| Compound | Space group | Case | Functional | V/N [Å³ per atom] | experiment |
|---|---|---|---|---|---|
| ScTiCu4ZnAl | P4/mmm, no. 123 | - | r2SCAN | 13.8 | - |
| ordered Sc0.75In0.25N | Pmmm, no. 47 | - | r2SCAN | 11.8 | - |
| B2AsSb | R3m | +0.8% biaxial strain in the (0001) plane | PBEsol+D3 | 15.7 | - |
| Ag7Sn | Fm-3m, no. 225 | +1% biaxial strain in the (111) plane | LDA | 16.9 | - |
| GaAl2BN4 | I-4 | at 4 GPa | PET-OMat-S (machine-learned potential) | 9.4 | - |
| Ti2S | P63/mmc | - | AM05 | 15.6 | Ti2S (Pnnm): volume 14.72 Å³/atom (diffraction) |
| Ni2Zn2Ge | P-3m1 | - | r2SCAN | 13.4 | - |
| CsCl-type CoSi | Pm-3m | -2.25% biaxial strain in the (001) plane | LDA | 10.2 | - |
| HfPtO4 | I41md, no. 109 | - | SevenNet-l3i5 (machine-learned potential) | 12.1 | - |
| HfZrTiTeS5 | P1, no. 1 | - | rVV10 | 23.7 | - |
| NaInS2 | R-3m, no. 166 | - | PET-OMAD-S (machine-learned potential) | 20.8 | volume 20.76 Å³/atom (diffraction) |
| CaCd3O4 | Pm-3m, no. 221 | - | LDA | 12.7 | - |